Computed values

- Hf3VCo4 (space group P4/mmm), biaxially strained by -1% in the (001) plane: DFT (PBEsol) net magnetization 0.42 μB/atom
- Cu2Co7Ni (space group P3m1), P = 20 GPa: DFT (PBEsol) net magnetization 1.13 μB/atom
- Sr4PbS5 (space group I4/m): MS-PBEl calculated band gap 2.56 eV
- VWCN (space group P3m1), +1.6% axial strain in the [1-100] direction: LAK N(E) within ~0.2 eV of E_F 0.531 states/eV per atom
- YPd5Al4 (space group P4/mmm), -0.75% axial strain in the [100] direction: hybrid DFT (HSE06) (remark: doubtful: differences from other cells or methods may come from unequal k-meshes, smearings or other settings) energy relative to the unstrained structure 0.137 meV per atom, σ (uniaxial, tension positive) -0.405 GPa
- LaAg2Ga2 (space group I4/mmm): PET-OMat-S (machine-learned potential) bulk modulus K 71 GPa
- TiMnO3-II, P = 10 GPa: rSCAN maximum atom-resolved spin moment 4.033 μ_B; vs experiment: TiMnO3 (R3c) at ambient pressure: ordered moment 3.9 μB (for Mn, 2 K, neutron diffraction)
- Y3ZrRh4 (space group P4/mmm): LDA (VWN) (remark: doubtful: the k-mesh, or the interpolation on it, may be too coarse) N(E) within ~0.2 eV of E_F 0.523 states/eV per atom